Simulation summary

We ran PET-OMAD-S (machine-learned potential) on LuAuSn [F-43m] and found that its volume is 23.6 Å³ per atom. As measured, it has a volume of 23.58 Å³/atom (diffraction). We ran PBEsol on Ba2SbTaO6 [#123] and found that its D(E) averaged from about 0.4 eV below to about 0.4 eV above EF is 0.122 states/eV per atom. We ran PBEsol on the (010) surface of Au2O3 [Fdd2] (6.4 Å film) and found that its surface energy σ is 1.31 J/m². We ran optB88-vdW on W2Mo2TeS3Se4 [#6] and found that its harmonic average of the effective mass of holes over crystal directions is 0.993 m₀. When NbMnP (010) [#62] (3.6 Å thick film) is calculated with r²SCAN (remark: doubtful: it includes the strain energy of another functional's geometry), the surface energy σ is 2.28 J/m². We ran PW91 on Ga3As2Sb (100) [#5] (12.4 Å thick film) and found that its CBM depth below vacuum is 3.89 eV. When a neutral Se-on-Mo antisite (site 2 of 4) in Mo4S7Se [P3m1] (48-atom cell, from the pure elements) is calculated with PBE+D3(BJ), the E_form is 6.14 eV. When monoclinic InSe is calculated with r²SCAN (remark: doubtful: it includes the strain energy of another functional's geometry), the formation energy is -0.64 eV/atom. Experimentally, InSe (phase not stated) has a formation enthalpy of -28.2 kcal/mol, or -0.611 eV/atom (298 K, combustion calorimetry). We ran PET-OMAD-S (machine-learned potential) on Ru2GeSi [#4] and found that its softest optical mode frequency at q = 0 (negative if unstable) is 123.6 cm⁻¹. When bcc Cr (110) (10.1 Å thick film) is calculated with RPBE (remark: doubtful), the vacuum work function is 4.66 eV. As measured, Cr (Im-3m) has a work function of 4.6 eV (average value). We ran r²SCAN on neutral V_Zn in PtAgCuZn [#25] (simulation box of 32 atoms) and found that its mean radial displacement of the defect's first coordination shell (positive outward) is -0.029 Å and its maximum host-atom displacement is 0.120 Å. We ran PBE on chalcopyrite LiInTe2 (110) [#122] (6.9 Å thick film) and found that its ionisation energy is 5.48 eV. We ran PBE+rVV10L on the (010) surface of RbYCdAs2 [Cmc21] (7.5 Å film) (remark: doubtful: it includes the strain energy of another functional's geometry) and found that its surface energy σ is 0.98 J/m². When Cs2SrPbF6 [#225] is calculated with PET-MAD-S 1.6 (machine-learned potential), the bulk modulus is 43 GPa. When an isolated sheet of romarchite (SnO) (1 ML) is calculated with LDA, the cleavage energy Ecl is 0.57 J/m². We ran PET-OMat-S (machine-learned potential) on neutral Li_Ti (site 2 of 2) in LiTi3S6 [#164] (relative to the pure elements, supercell of 30 atoms) (remark: doubtful: it includes the strain energy of another functional's geometry) and found that its E_form is 2.66 eV. When ZrTa3C4 [Pm-3m] is calculated with RPBE (remark: doubtful: it includes the strain energy of another functional's geometry), the ΔH_mix relative to TaC (Fm-3m) and ZrC (Fm-3m) is -3.681 meV atom⁻¹. We ran PBEsol on CdHgTe2 (100) [#31] (9.2 Å thick film) and found that its theoretical smallest direct gap is 1.184 eV. When SeS2 [#5] is calculated with PBE+D3(BJ) (remark: doubtful), the a-axis lattice constant is 7.477 Å and the b-axis lattice constant is 3.991 Å. When CdZn3S4 [#156] is calculated with HSE06@PBE, the theoretical bandgap energy is 2.51 eV. Measurements on Cd0.25Zn0.75S (alloy, P63mc) find a band gap of 3.2 eV (film, optical absorption). We ran r²SCAN on Pd_Cu in RuNiCu2Al4 [#65] (25% Pd doping) and found that its D(E) averaged from about 0.4 eV below to about 0.4 eV above EF is 0.344 states/eV per atom. When the (11-20) surface of Tl2ClBr [R-3m] (4.5 Å film) is calculated with HSE06, the CBM depth below vacuum is 1.87 eV. We ran PBEsol on La3Ac [#221] and found that its volume is 35.8 Å³ per atom. When W substituting for Nb in MgTaNbO6 [P-421m] (1 in 4) is calculated with r2SCAN+D3(BJ)-ATM (remark: doubtful: differences from other cells or methods may come from unequal k-meshes, smearings or other settings), the largest local spin magnetic moment μ_spin is 0.233 μ_B.